DFT results

With DFT-HSE06, we obtain for ZrTi3O8 (space group Cmmm) a theoretical widest DOS gap near the Fermi level E_F of 3.584 eV and a theoretical energy of the lowest unoccupied state relative to the highest occupied state of 3.584 eV.

With DFT (LDA), we obtain for the (1 1 0) face of cubic GaP (3.8 Å thick) an IP of 5.7 eV. When it is measured, the ionisation energy is 6.01 eV ((110) face).

With PET-OMat-S (machine-learned potential), we obtain for the (1 1 0) face of fluorite-type LuH₂ (space group Fm3̄m) (8.8 Å thick) a γ_surf of 1.1 J m⁻².

Calculations on the neutral N vacancy (VN) (site 2 of 8) in monoclinic In₄Ga₃AlN₈ (space group Cm) (calculated in a cell of 32 atoms) with DFT-PBEsol (remark: doubtful) yield a net magnetic moment of the simulation cell (spin only) of 0.341 μB and a maximum site-projected spin moment of 0.028 μB.